Calculated properties

| Compound | Symmetry | Method | Remark | Result | expt. |
|---|---|---|---|---|---|
| LiMn(SO4)(OH) | P21/c | r²SCAN+U | - | volume 10.6 A^3/atom | volume 10.56 Å³/atom (diffraction) |
| Ba-Pt-Zn compound Ba2PtZn7 | P-4m2, #115 | r2SCAN meta-GGA | - | plasma frequency ωp 4.35 eV; rms electron group velocity at EF 5.16 ×10⁵ m/s; product of resistivity and mean free path 14.7 ×10⁻¹⁶ Ω m²; minimum plasma energy ħω_p 3.33 eV; largest intraband plasma frequency 4.77 eV; ρ0λ along the best axis 12.3 ×10⁻¹⁶ Ω m² | - |
| CeCuGeH | P-3m1 | r2SCAN meta-GGA | - | 4s orbital population per Ge atom (occupied states) 1.4; occupied Ge 4s band center relative to the Fermi level -8.34 eV; 4p orbital population per Ge atom (occupied states) 3.1; occupied Ge 4p band center relative to the Fermi level -2.07 eV; 1s orbital population per H atom (occupied states) 1.1; occupied H 1s band center relative to the Fermi level -4.86 eV | - |
| SrVO3Cl | Pnma, #62 | r2SCAN meta-GGA | - | effective hole mass parallel to b 1.1 m₀; hole mass parallel to the c-axis 16 m₀; hole effective mass along a 38 m₀ | - |
| MgFeGaO4 (magnesium iron gallium oxide) | Imma, #74 | r²SCAN+U | - | TN 32 K; TMF 54 K; θCW -22 K; magnon bandwidth 11 meV; maximum magnon propagation speed 2.5 km/s; magnon velocity (minimum) 1.0 km/s | - |
| C8H5F | P21 | HSE06 hybrid DFT | - | theoretical minimum vertical gap between the valence and conduction bands 4.60 eV; theoretical SOC-corrected band gap 4.42 eV | - |
| Sr7CaCo4Fe4O24 | R3m, #160 | r²SCAN+U | - | Ca-site Vzz 0.04 ×10²¹ V/m²; asymmetry parameter of the electric field gradient at Ca 0.00; Ca quadrupolar coupling constant CQ (absolute value) 0.042 MHz; highest nuclear quadrupole resonance frequency of calcium 0.009 MHz | - |
| Ba2RhZn2 | C2/m | r2SCAN meta-GGA | - | spectral width of the hyperbolic regime 0.00 eV; mean imaginary part of the interband dielectric function from 800 to 2500 nm 28 | - |
| Rb2Ca2US6 | C2/m | r²SCAN+rVV10 | - | conduction-band density-of-states effective mass 32 m₀; effective DOS Nc (T = 300 K) 4.6e+21 per cm³; gap to the next-higher conduction band 0.30 eV; mh* 2.5 m₀; mdh* 3.3 m₀; Nv at 300 K 1.5e+20 per cm³ | - |
| Ta-Pd-Zn compound TaPd5Zn | P4/mmm, #123 | r2SCAN meta-GGA | - | CIE 1976 lightness 83; CIELAB a* (+ red, − green) -5; CIE 1976 b* coordinate 1; CIELAB chroma C* 5 | - |
| BaAcPuO6 (barium actinium plutonium oxide) | P-31c, #163 | r2SCAN meta-GGA | - | me* in the ab plane 11 m₀; electron effective mass along c 17 m₀ | - |
| Y3Zr3NiTe2 (yttrium zirconium nickel telluride) | P-62m, #189 | r2SCAN meta-GGA | - | ΔEf -0.76 eV atom⁻¹ | - |
| Ca-Cu-Sn compound CaCu2Sn | P6_3/mmc, #194 | r2SCAN meta-GGA | - | shear elastic modulus 31.1 GPa; Young modulus 78.5 GPa; Poisson ratio 0.26; mass per unit volume 5.76 g cm⁻³; modulus of hydrostatic compression 48.4 GPa; universal anisotropy 1.2 | - |
| ThCr2Si2-type LaCo2Si2 | - | r2SCAN meta-GGA | - | La-site Vzz -6.96 ×10²¹ V/m²; asymmetry parameter of the electric field gradient at La 0.00; La quadrupolar coupling constant CQ (absolute value) 34.6 MHz; highest nuclear quadrupole resonance frequency of lanthanum 7.42 MHz; Co-site Vzz -3.27 ×10²¹ V/m²; asymmetry parameter of the electric field gradient at Co 0.47 | - |
| C7H3N3O4 | Pbcn | r²SCAN+rVV10 | - | conduction-band density-of-states effective mass 6.5 m₀; effective DOS Nc (T = 300 K) 4.1e+20 per cm³; gap to the next-higher conduction band 0.00 eV; mh* 1.1 m₀; mdh* 2.9 m₀; Nv at 300 K 1.2e+20 per cm³ | - |
| ZnMnO(PO4) | C2/c, #15 | r²SCAN+U shifted to the HSE06 gap | - | long-wavelength refractive index 1.86; ε∞ 3.47; n(589 nm) 1.91; static electronic birefringence 0.166; double refraction for 589 nm light 0.206; constringence 21 | - |
| NH4FeBr3 | P1, #1 | r²SCAN+U+rVV10 | - | 2p orbital population per N atom (occupied states) 4.2; N 2p-band center vs. VBM (occupied states) -8.51 eV; 1s orbital population per H atom (occupied states) 0.5; H 1s-band center vs. VBM (occupied states) -8.51 eV; 3d orbital population per Fe atom (occupied states) 6.2; Fe 3d-band center vs. VBM (occupied states) -3.44 eV | - |
| Y-Pt-Au compound YPt4Au | F-43m, #216 | r2SCAN meta-GGA | - | volume 17.7 A^3/atom | - |
| Y2RuGa3 | R-3m | r2SCAN meta-GGA | - | 4d orbital population per Y atom (occupied states) 2.1; occupied Y 4d band center relative to the Fermi level -2.31 eV; 4d orbital population per Ru atom (occupied states) 7.4; occupied Ru 4d band center relative to the Fermi level -2.10 eV; 4s orbital population per Ga atom (occupied states) 1.0; occupied Ga 4s band center relative to the Fermi level -6.89 eV | - |
| Pd-Pt-Bi compound Pd5PtBi2 | Pbam, #55 | r2SCAN meta-GGA | - | Re(ε) at 633 nm -1.4; ε2 at 633 nm 47 | - |
| ZnRuTaO6 | P42nm | r²SCAN shifted to the HSE06 gap | - | theoretical blueshift of the absorption onset from the bandgap 0.12 eV; direct absorption onset at α = 10 μm⁻¹ 2.69 eV; coefficient of direct absorption for 589 nm light 0.00 per μm; ideal PCE at 0.5 μm absorber thickness (direct transitions only) 16.5 % | - |
| Ca8AuAs5 (calcium gold arsenide) | I-4, #82 | r²SCAN shifted to the HSE06 gap+SOC | - | theoretical blueshift of the absorption onset from the bandgap 0.23 eV; direct absorption onset at α = 10 μm⁻¹ 1.71 eV; coefficient of direct absorption for 589 nm light 24 per μm; ideal PCE at 0.5 μm absorber thickness (direct transitions only) 26.0 % | - |
| AgCl2 (silver chloride) | C2/m, #12 | r²SCAN+rVV10 | - | mh at 2° to [001] 1.2 m₀; effective hole mass parallel to b 1.8 m₀; effective mass of holes at 2° to the bc-plane normal 20 m₀ | - |
| BaSm2ZnO5 (barium samarium zinc oxide) | Pnma, #62 | r²SCAN shifted to the HSE06 gap | 4f levels left out | direct absorption onset at α = 1 μm⁻¹ 5.17 eV; theoretical blueshift of the absorption onset from the bandgap 0.62 eV; direct absorption onset at α = 10 μm⁻¹ 5.77 eV; coefficient of direct absorption for 589 nm light 0.00 per μm; ideal PCE at 0.5 μm absorber thickness (direct transitions only) 0.0 % | - |